Computed values

r2SCAN gives hafnium zirconate in P-4m2 (under biaxial strain of -1.5% in the (100) plane) an energy relative to the unstrained cell of 4.890 meV/atom and a mean in-plane stress, positive in tension of -4.809 GPa.

PBE predicts that the Ni-Cu-In compound NiCuIn in P3m1 has a density of states within about 0.2 eV of the Fermi level of 0.512 states/eV per atom and a mean Fermi velocity of 5.713 10⁵ m/s.

PBEsol gives alpha-strontium disilicide (+2.25% biaxial strain in (001), no Poisson relaxation) a lowest optical phonon at the zone centre (negative if imaginary) of 57.17 cm⁻¹.

PET-OMAD-S (machine-learned potential) predicts that orthorhombic tridymite (silicon dioxide) in C222₁ (under biaxial strain of -1% in the (001) plane) has a volume of 15 Å³/atom. As measured, unstrained SiO2 (C2221) has a volume of 15.08 Å³/atom (diffraction).

GLLB-SC gives Al₃B₅N₈ in Cm (+2% [100] uniaxial strain, lateral dimensions fixed) (remark: doubtful) a hole mass (harmonic mean over directions) of 0.744 m_e.

PBE+U gives La-327-2222 in Cmcm a magnetic moment of 0.2 μB/atom.

PBE gives GeTa₂C₂Sn in P3m1 (+1% biaxial strain in (0001), no Poisson relaxation) a density of states within about 0.2 eV of the Fermi level of 0.544 states/eV per atom, an energy relative to the unstrained cell of 3.128 meV/atom and a mean in-plane stress, positive in tension of 2.692 GPa.

PBE gives M'-YTaO4 in P2/c (-0.5% uniaxial strain along [010]) a longest distance from O to its first shell of neighbours of 2.000 Å and a mean transverse strain of 0.101 %.

PBE gives the gallium aluminum arsenide GaAlAs₂ in Cm (R3m ordered phase) a lattice constant a of 21.09 Å, a lattice constant b of 4.061 Å, a lattice constant c of 7.028 Å, a density of 4.329 g/cm³ and a mean distance to the nearest neighbour of 2.483 Å.

PBEsol gives the scandium aluminum nitride Sc₃AlN₄ in R-3m (+2% [11-20] uniaxial strain, lateral dimensions fixed) a mean distance to the nearest neighbour of 2.174 Å, a shortest distance from Sc to its first shell of neighbours of 2.216 Å and a longest distance from Sc to its first shell of neighbours of 2.235 Å.

optB88-vdW gives WC-type molybdenum monophosphide a bulk modulus of 209 GPa. Experimentally, MoP (P-6m2) has a bulk modulus of 213 GPa (WC-type hexagonal, powder, 300 K, high-pressure synchrotron XRD).

PBEsol predicts that the scandium aluminum nitride ScAlN₂ in R3m (under biaxial strain of -0.75% in the (10-10) plane) (remark: without LO-TO splitting) has a highest zone-center phonon of 695 cm-1.